First-principles data

Crystal & Symmetry & System & lab value & Functional & Remark & Ionization potential (IP) [eV] \\
\hline
ordered W$_{0.5}$Mo$_{0.5}$Te$_{2}$ & Pmma, orthorhombic & 2D sheet, 3 layers & - & rev-vdW-DF2 & - & 4.83 \\
α-quartz SiO$_{2}$ & - & (0001) facet, 7.3 Å film & SiO2 (amorphous): ionisation energy 9.4 eV & HSE06@PBE & - & 9.86 \\
alpha-CuInSe$_{2}$ & - & (110) facet, 6.2 Å film & CuInSe2 (I-42d): ionisation energy 5.65 eV (single crystal, (011) face, photoelectron spectroscopy) & AM05 & - & 5.11 \\
4H-SnS$_{2}$ & P6$_{3}$mc, hexagonal & 2D sheet, 1 layer & SnS2 (P-3m1): ionisation energy 6.54 eV & HSE06 & - & 7.39 \\
rutile GeO$_{2}$ & - & (101) facet, 4.8 Å film & - & PBEsol+D3(BJ) & - & 8.13 \\
zinc-blende InSb & F-43m & (110) surface, 11.5 Å film & ionisation energy 4.84 eV (single crystal, (110) face, 1x1 surface) & HSE06 & - & 4.90 \\
Al$_{4}$InGaTe$_{3}$Se$_{3}$ & - & 2D sheet & - & r2SCAN & - & 5.78 \\
Si3C & P3m1 & (11-20) surface, 8.4 Å film & - & PBEsol & - & 4.65 \\
arsenopyrite (FeAsS) & - & (010) facet, 14.0 Å film & - & r²SCAN+rVV10 & doubtful & 4.88 \\
GeBi$_{2}$Te$_{4}$ & R3m, rhombohedral & 2D sheet, 1 layer & - & rev-vdW-DF2 & doubtful & 5.42 \\
BN & Fmm2, orthorhombic & 2D sheet, 2 layers & - & HSE06@PBE & - & 6.56 \\
GaAl2As3 & - & (100) film, about 10 Å thick ({110} on the underlying cubic axes) & - & r2SCAN & - & 5.49 \\
InBP$_{2}$ & R3m, rhombohedral & (11$\bar{2}$0) facet, 5.4 Å film & - & PBEsol & - & 4.29 \\
RhF$_{3}$ & R$\bar{3}$c, rhombohedral & (11$\bar{2}$0) facet, 12.2 Å film & - & PBEsol & - & 6.92 \\
half-Heusler HfNiSi & - & (110) facet, 8.1 Å film & - & RPBE & - & 3.83 \\
zinc-blende CdTe & F-43m & (110) surface, 7.0 Å film & ionisation energy 5.8 eV ((110) face) & vdW-DF-C09 & - & 5.16 \\